a hybrid's calculation of manganese's light (HSE06 ΔSCF on r²SCAN+U's structure, scaled to measurement) run on orthorhombic F₅MgSb in Pnma finished: photon energy of Mn(II) emission = 2.089 eV
r2SCAN run on Al2Te3 in Cc finished: formation energy = -0.5 eV/atom [lab value: Al2Te3 (phase not stated): formation enthalpy -0.676 eV/atom (298 K, combustion microbomb calorimetry)]
PBEsol run on monoclinic P₂Rh₃Sr in C2/m finished: modulus of rigidity (G) = 75 GPa, tensile modulus = 194 GPa
r2SCAN run on tetragonal Al₂S₂Te in I4₁md finished: modulus of rigidity (G) = 23 GPa, tensile modulus = 55 GPa